Within r2SCAN+U, Cr9O14 (R32) is found to have a V/N of 10.6 Å3/atom. rock-salt CaO (Fm-3m) was studied in HSE06, where its V/N equals 13.8 Å3/atom. Experimentally, CaO (Fm-3m) has a volume of 13.94 Å³/atom (298 K, diffraction). Within HSE06, LaAgO2 (P2/c) is found to have a V/N of 18.3 Å3/atom. Within PBEsol, Ta4C3SCl (R3m) is found to have a V/N of 13.7 Å3/atom. Within r2SCAN, Li4CuZnSi2 (P-4m2) is found to have a V/N of 12.9 Å3/atom. Within r2SCAN+U, Ti2V4O9 (P-3c1) is found to have a V/N of 10.3 Å3/atom. Te2SO7 (Pmn21) was studied in r2SCAN+D4, where its V/N equals 14.4 Å3/atom. Experiment gives it a volume of 14.33 Å³/atom (diffraction). BaGa4Te7 (Pmn21) was studied in r2SCAN, where its V/N equals 34.1 Å3/atom. Mn3TaO8 (Immm) was studied in HSE06, where its V/N equals 10.1 Å3/atom. Within r2SCAN+rVV10, Hg2Be3Se3 (Pmm2) is found to have a V/N of 20.4 Å3/atom. Within r2SCAN+rVV10, ScBeAsS (P3m1) is found to have a V/N of 17.9 Å3/atom. Ge3Te4 (P-3m1) (no spin) was studied in r2SCAN+rVV10, where its V/N equals 27.7 Å3/atom.